Computed values

Formula, Space group, Case, Functional, V/N [Å³/atom], observed
double perovskite Cs2KBiF6, -, -, DFT-PBE, 23.3, volume = 21.83 Å³/atom (diffraction)
tetragonal ThMn2B2, "I4/mmm, no. 139", -, DFT-r2SCAN, 13.7, -
Mn2TaN3, Cc, -, DFT-r2SCAN, 12.9, -
monoclinic KAg3Se2, "C2/m, no. 12", -, DFT-r2SCAN, 24.0, -
orthorhombic SrPtGe, "Pnma, no. 62", no spin, DFT-r2SCAN, 21.6, -
hexagonal CsScBr3, "P6_3/mmc, no. 194", -, DFT-r2SCAN, 33.2, -
rhombohedral vanadium(III) chloride, "R-3, no. 148", -, r²SCAN+rVV10, 22.9, volume = 22.62 Å³/atom (diffraction)
CaNi3P6, Pmma, -, DFT-r2SCAN, 15.7, -